Within vdW-DF2, NaSc(SeO₃)₂ [No. 62] is found to have a lattice constant a of 13.021 Å, a lattice constant b of 5.637 Å and a lattice constant c of 8.367 Å. When it is measured, a = 12.807, b = 5.465, c = 8.141 Å (298 K, diffraction, on the paper's own axes).
Within r²SCAN+D3, thallium selenide iodide [No. 128] is found to have an energy of formation of -0.67 eV/atom. In experiments on it, the formation enthalpy is -609.7 kJ/mol (298 K, EMF).
PdCrO₂ [No. 166] was studied in revTPSS (remark: in its own antiferromagnetic order), where its net moment equals 0.00 μB/atom.
Within r²SCAN0, alpha-cesium lead trichloride (lattice parameters and atomic positions from r2SCAN+rVV10) is found to have a computed band gap of 3.55 eV.
Within B3LYP, α-silver gallate is found to have an energy of formation of -1.34 eV/atom.
Within vdW-DF2, V2AlC MAX phase [P63/mmc] is found to have a lattice constant a of 2.955 Å and a lattice constant c of 13.246 Å. As measured, it has a = 2.918 Å (powder, X-ray diffraction).
B2 TiFe was studied in rVV10, where its bulk modulus equals 195 GPa.
Within optB86b-vdW, titanium aluminium carbide 312 MAX phase is found to have a longitudinal speed of sound of 8.89 km/s, a transverse speed of sound of 5.53 km/s and a Debye temperature of 779 K. In the lab, it shows a longitudinal speed of sound of 8880 m/s (312 MAX phase), a transverse speed of sound of 5440 m/s (312 MAX phase) and a Debye temperature of 758 K (polycrystal, from elastic constants, ultrasonic pulse-echo).
Within G0W0 and the Wannier-Mott model, for the lowest exciton, which may be dark or indirect, Na₂In₂GeSe₆ [No. 9] (lattice parameters and atomic positions from r2SCAN+rVV10) (remark: with the binding by the Wannier–Mott model) is found to have a computed optical gap of 2.88 eV. As measured, Na2In2GeSe6 (Cc) has a band gap of 2.47 eV (powder, UV-vis-NIR diffuse reflectance).
cubic CaZrO3 [Pm-3m] was studied in r²SCAN0, where its computed band gap equals 6.09 eV.
rock-salt RbI [Fm-3m] was studied in vdW-DF2, where its longitudinal speed of sound equals 2.37 km/s, its transverse speed of sound equals 1.29 km/s and its Debye temperature equals 107 K. Experiment gives it a longitudinal speed of sound of 2.24 km/s (B1, polycrystal), a transverse speed of sound of 1.16 km/s (B1, polycrystal) and a Debye temperature of 119 K.
Within DFT-r2SCAN, Fe2VSn [Fm-3m] is found to have a volume of 13.8 Å³/atom. Measurements on it find a volume of 13.23 Å³/atom (diffraction).
Within DFT-PBEsol, terbium orthophosphate [No. 141] (remark: of the electrons alone, at long wavelengths) is found to have a refractive index of 1.83 and a birefringence of 0.111. As measured, it has a refractive index of 1.677 (at 589 nm, in the basal plane).
cubic BaF2 [Fm-3m] was studied in PBE0, where its energy of formation equals -4.07 eV/atom. In the lab, it shows a formation enthalpy of -287 kcal/mol (fluorite type, 298 K).
Mg₁₀Si₃O₁₄(OH)₄ [No. 34] was studied in MS2, where its energy of formation equals -2.55 eV/atom. Measurements on Mg10Si3O14(OH)4 (superhydrous B, Pnnm) find a formation enthalpy of -9328 kJ/mol (298 K, drop-solution calorimetry).
α-strontium metatantalate was studied in rev-vdW-DF2, where its volume equals 13.2 Å³/atom. Experiment gives it a volume of 13.12 Å³/atom (diffraction).
Within r²SCAN+rVV10, A15 Mo₃Ga [No. 223] is found to have a volume of 14.9 Å³/atom. Measurements on it find a volume of 15.05 Å³/atom (45 K, diffraction).
Within PBE+D3, LaNi₁₂B₆ [No. 36] is found to have a lattice constant a of 9.521 Å, a lattice constant b of 7.340 Å and a lattice constant c of 10.969 Å. Experimentally, LaNi12B6 (Cmc21) has a = 9.598, b = 7.414, c = 11.075 Å (diffraction, on the paper's own axes).
MgZn2-type ScOs₂ was studied in DFT-r2SCAN, where its lattice constant a equals 5.185 Å and its lattice constant c equals 8.512 Å. Experiment gives it a = 5.179, c = 8.484 Å (hexagonal Laves C14, MgZn2-type, 300 K, powder XRD).
Within revPBE, Heusler Rh₂MnGe is found to have a volume of 14.2 Å³/atom.
Within HSE06+D3, tetragonal LaC2 [I4/mmm] is found to have a volume of 16.4 Å³/atom. When it is measured, the volume is 16.95 Å³/atom (diffraction).
chalcopyrite CuGaS2 [I-42d] (on the r2SCAN structure) was studied in B3LYP, where its computed band gap equals 2.41 eV. Experiment gives it a band gap of 2.4 eV (chalcopyrite, 300 K).
LiMgVO₄ [No. 63] was studied in RPBE, where its electronic permittivity equals 3.49.
RbCuZrSe₃ [No. 63] was studied in PBE0, where its computed band gap equals 1.68 eV. Experimentally, RbCuZrSe3 (Cmcm) has a band gap of 0.95 eV (diffuse reflectance).